PBE+rVV10L predicts that Ga4CuRu (Pmmm) ((001) plane strained biaxially by +0.75%) has a calculated band gap Eg of 0.00 eV.
r2SCAN+rVV10 predicts that ordered Ta0.5Nb0.5P (Cm) (+1.6% (010) biaxial strain, out-of-plane dimension fixed) has a calculated band gap Eg of 0.00 eV.
DFT-PBEsol gives WSiC2 (P63mc) (+3% uniaxial strain along [11-20]) a calculated band gap Eg of 0.00 eV.
DFT-HSE06 predicts that magnesium titanate (MgTiO3) (I4/mcm) has a calculated band gap Eg of 3.65 eV. Measurements on MgTiO3 (geikielite, R-3) find a band gap of 3.7 eV.
DFT-r2SCAN gives TaTiGe2Si2 (F222) (+4.5% shear, axes [010] and [001]) a calculated band gap Eg of 0.00 eV.
GW (G₀W₀@PBE) predicts that 3R-WS2 (R3m) (+1.6% uniaxial strain along [11-20]) has a calculated band gap Eg of 1.29 eV. As measured, unstrained WS2 (3R, R3m) has an optical gap of 2.07 eV.
HSE06@PBE predicts that InAuS3 (Cc) has a calculated band gap Eg of 2.01 eV.
DFT-PBEsol gives PdPtTi2Si2 (Pmn21) (under uniaxial strain of -1.2% in the [001] direction) a calculated band gap Eg of 0.00 eV.
revPBE gives hafnium silicate (HfSiO4) (Cmmm) a calculated band gap Eg of 2.03 eV. In the lab, HfSiO4 (amorphous) shows a band gap of 6.0 eV.
DFT-PBE gives NiFe3B2 (Fmm2) (under uniaxial strain of -3% in the [001] direction) a calculated band gap Eg of 0.00 eV.
DFT-r2SCAN gives yttrium orthoaluminate (YAlO3) (Imma) (under uniaxial strain of -2.25% in the [100] direction) a calculated band gap Eg of 4.95 eV.
DFT-PBE gives B3N2P (Imm2) (under uniaxial strain of +0.8% in the [100] direction) a calculated band gap Eg of 0.88 eV.
PW91 predicts that ordered Cd0.25Zn0.75O (Amm2) has a calculated band gap Eg of 0.37 eV. Experimentally, Cd0.25Zn0.75O (alloy, P63mc) has a band gap of 2.46 eV (film, near-band-edge luminescence).
revPBE+SOC predicts that Pt3IrSi4 (Pm) has a calculated band gap Eg of 0.00 eV.
GW (G₀W₀@PBE) predicts that ordered MoSSe0.5Te0.5 (P3m1) ((0001) plane strained biaxially by -2%) has a calculated band gap Eg of 0.87 eV.
GW (G₀W₀@LDA) predicts that rock-salt calcium oxide (at p = 4 GPa) has a calculated band gap Eg of 6.16 eV. Experimentally, CaO (Fm-3m) at ambient pressure has a band gap of 7.0 eV.